Q: What does PET-OMat-S (machine-learned potential) give for paramelaconite (Cu4O3)?
A: The volume is 12.2 Å³ per atom.
In the lab, it shows a volume of 12.09 Å³/atom (diffraction).

Q: What does PBE+U give for an atomically thin sheet of ferric oxychloride (FeOCl) (remark: not the ground state; doubtful)?
A: The electron affinity is 5.69 eV.